| Compound | Symmetry | System | measured | Theory | Remark | Result |
|---|---|---|---|---|---|---|
| Ni2GeSi | - | (010) film, about 12 Å thick (on the ordered crystal's own axes), with Sn for the outermost Ge | - | GGA-PBE | - | DOS within ~0.2 eV of EF 0.442 states/eV per atom |
| K6Au2Si5Ge3 | Pm | - | - | optB88-vdW | doubtful: it includes the strain energy of another functional's geometry | energy relative to the composition-weighted average of K3AuGe4 and K3AuSi4 in their Pmmn forms 7.215 meV/atom |
| Al3InSb2As2 | Pmm2 | neutral Al vacancy (V_Al) (site 3 of 3), supercell of 32 atoms | - | GGA-PBEsol | - | mean outward displacement of first-shell atoms from the defect site -0.309 Å; largest displacement of a host atom 0.511 Å |
| Rb2SBr3I3 | R3m | - | - | PET-MAD-S 1.6 (machine-learned potential) | - | ΔHf -0.94 eV per atom |
| CdZnSSe | Pmm2 | - | - | PET-OMat-S (machine-learned potential) | - | K0 54 GPa |
| HfZrS3Se | Pm | - | - | PBE+D3(BJ) | doubtful | effective mass of electrons 0.54 m_0 |
| HfZr3Se4S4 | C2 | - | - | LDA | - | ΔHf -1.39 eV per atom |
| CdCl2 | R-3m | sheet, 2 layers | bulk CdCl2 (R-3m): band gap 6.4 eV (single crystal, near-normal-incidence reflectance) | LDA | - | calculated direct band gap 3.499 eV |
| 4H-PbI2 | P63mc | nanosheet, 3-layer-thick film | - | r2SCAN+D3(BJ) | - | effective mass of electrons 0.27 m_0 |
| Pt2GeSi | P4mm | (110) surface, 9.8 Å film | - | GGA-PBE | doubtful: it includes the strain energy of another functional's geometry | surface energy per unit area 0.47 J m-2 |
| BP | P63/mmc | nanosheet, 2-layer-thick film | - | rVV10 | - | mean nearest-neighbour distance 1.858 Å; thickness t measured between outermost atomic centres 3.741 Å; average layer-to-layer distance 3.741 Å |
| magnesium zinc telluride (Mg3ZnTe4) | P-43m | - | - | GGA-PBE | - | static k value 8.9 |
| Ag | Fm-3m | neutral C interstitial, 27-atom cell, from the pure elements | - | GGA-PBE | - | formation enthalpy 4.02 eV |
| Al2SeS | P63mc | - | - | r2SCAN+rVV10 | - | mh* (harmonic average over directions) 0.529 m_0 |
| wurtzite GaN | - | (10-10)-oriented surface, 11.0-Å-thick slab | electron affinity 4.06 eV ((10-10) face, scanning tunnelling spectroscopy in vacuum) | r²SCAN | - | E_vac − E_CBM 3.83 eV |
| Sb2Se2Te | R-3m | sheet, 2 layers | - | r2SCAN+rVV10 | - | VBM depth below vacuum 5.20 eV |